DFT results

DFT-r2SCAN gives Co4PtSi10 (C2/m) a formation enthalpy of -0.4 eV per atom.
PET-MAD-S 1.6 (machine-learned potential) predicts that Pb₂MgS₂Se (Immm) ((001) plane strained biaxially by -1.2%) has an average volume per atom of 24 Å³ per atom.
WC gives Bi₂VCr (P3̄m1) a density of states within about 0.2 eV of the Fermi energy of 0.790 states/eV per atom, a DOS spin polarization near EF of 63.50 % and a largest single-site spin moment (m_max) of 3.451 μ_B.
DFT-PBEsol gives fluorite-type CoSi2 (Fm-3m) (-1.5% biaxial strain in the (111) plane) (remark: without LO-TO splitting) an ω_max(Γ) of 362 cm-1.
rSCAN gives Ni₅Pt₃Si₄ (P3m1) a density of states within about 0.4 eV of the Fermi energy of 0.391 states/eV per atom.
DFT-PBE gives Cu₃Ni (R3̄m) ((0001) plane strained biaxially by -0.5%) (remark: doubtful) an average in-plane normal stress (+ tensile, − compressive) of -1.553 GPa.
DFT-PBEsol predicts that Al₂InAs₃ (P3m1) (uniaxial [0001] strain of +1.6%) has an average Poisson strain of -0.346 %.
SevenNet-l3i5 (machine-learned potential) predicts that ZrBaS₂ (R3̄m) (uniaxial [11̄00] strain of +2.25%) has an average volume per atom of 24 Å³ per atom.
CHGNet 0.3.0+D3(BJ) (machine-learned potential) gives Sn3GeO8 (C2/m) (+3% biaxial strain in the (001) plane, other dimensions held) an E_strained − E_unstrained of 22.47 meV atom⁻¹ and an average in-plane normal stress (+ tensile, − compressive) of 9.803 GPa.
DFT (LDA) gives WZrHf₂C₄ (C2/m) (remark: doubtful: it includes the strain energy of another functional's geometry) a formation enthalpy of -0.7 eV per atom.
DFT-PBEsol gives AlIn₂P₂As (I4̄m2) (cell parameters taken from In₂GaP₂As) a Hill-averaged shear modulus GH of 33.38 GPa, a Young's modulus E in the Hill approximation of 86.31 GPa, an elastic modulus C11 of 123.1 GPa, an elastic modulus C12 of 32.65 GPa and an elastic modulus C13 of 54.32 GPa.
DFT-PBE predicts that ordered Sn₀.₈Ge₀.₂S₀.₆Te₀.₄ (R3m) ((0001) plane strained biaxially by -0.5%) has an E_strained − E_unstrained of 0.315 meV atom⁻¹ and an average in-plane normal stress (+ tensile, − compressive) of -0.353 GPa.
SevenNet-l3i5 (machine-learned potential) gives ordered InAs₀.₅Sb₀.₅ (P4̄m2) (pressure: 3 GPa) (remark: without LO-TO splitting) an ω_max(Γ) of 197 cm-1.
In the lab, SrSb2O6 (P-31m) shows a volume of 14.35 Å³/atom (294 K, diffraction). PBE+D3(BJ) predicts that PbSb2O6-type SrSb2O6 (P-31m) has an average volume per atom of 15 Å³ per atom.
DFT-PBEsol predicts that ScGaO3 (R3c) (remark: doubtful) has a direction-averaged hole mass mh (harmonic mean) of 1.984 m_0.
PET-OMAD-S (machine-learned potential) gives ordered Zr₀.₂₅Hf₀.₇₅Si (Pm) a B0 of 142 GPa.
DFT-PBEsol predicts that Co6ZrSiGe5 (P6mm) (+3% biaxial strain in the (0001) plane, other dimensions held) has a mean NN distance of 2.435 Å, a distance from germanium to the closest atom in its first coordination shell of 2.414 Å and a longest Ge bond length in the first coordination shell of 2.662 Å.
In the lab, BP (F-43m) shows a band gap of 2.0 eV (300 K). PW91 predicts that zinc-blende BP (F-43m) has a theoretical Eg of 1.3 eV.
DFT-PBE gives FeCrZr (Amm2) an a-axis length of 8.288 Å, a cell length b of 4.983 Å and a c of 8.485 Å.
Experiment gives SrTiO3 (Pm-3m) a volume of 11.85 Å³/atom (diffraction). rigid-ion Morse (force field) gives SrTiO3 (P4mm) (remark: doubtful) an average volume per atom of 12 Å³ per atom.
MACE-MPA-0+D3(BJ) (machine-learned potential) gives ordered Mg₀.₆₂₅Zn₀.₃₇₅S (R3m) an average volume per atom of 17 Å³ per atom.
PET-OMat-S (machine-learned potential) predicts that Al₃PtRu₄Ti₂ (R3m) (uniaxial [0001] strain of +3%) has an average volume per atom of 14 Å³ per atom.
DFT (LDA) gives InAl2NAs2 (I-4m2) an elastic modulus C44 of 41.98 GPa.
AM05 predicts that Cd₂BaS₃ (Cmmm) has a formation enthalpy of -1.0 eV per atom.
PBE+D3(BJ) predicts that SnZnO₃ (R3c) ((0001) plane strained biaxially by +3%) has an average volume per atom of 12 Å³ per atom.
DFT-PBE predicts that Ge3Si3N8 (R3) (on the lattice of Hf3Si3N8) has a mean NN distance of 1.802 Å and a ⟨d⟩ from the Ge site to its 4 NNs of 1.943 Å.
Experiment gives CdSe (P63mc) a volume of 28.05 Å³/atom (diffraction). DFT-r2SCAN predicts that wurtzite CdSe (P6₃mc) has an average volume per atom of 29 Å³ per atom.
PBE+D4 predicts that CaCl₂ (Fm3̄m) ((001) plane strained biaxially by +2%) has an E_strained − E_unstrained of 6.238 meV atom⁻¹ and an average in-plane normal stress (+ tensile, − compressive) of 1.926 GPa.
DFT-PBEsol predicts that GaAlAsSb (P3m1) has a theoretical Eg of 0.3 eV.
When C (diamond, Fd-3m) at ambient pressure is measured, the hole mass is 0.75 m_e (298 K). DFT-r2SCAN predicts that cubic diamond (C) (pressure: 4 GPa) has a direction-averaged hole mass mh (harmonic mean) of 0.319 m_0.
When RbBr (Fm-3m) is measured, the formation enthalpy is -394.59 kJ/mol (298 K). DFT-PBEsol predicts that rock-salt RbBr has a formation enthalpy of -1.9 eV per atom.
GFN1-xTB (tight binding) predicts that InGa3Al2P6 (Cm) (remark: without LO-TO splitting) has an ω_max(Γ) of 396 cm-1.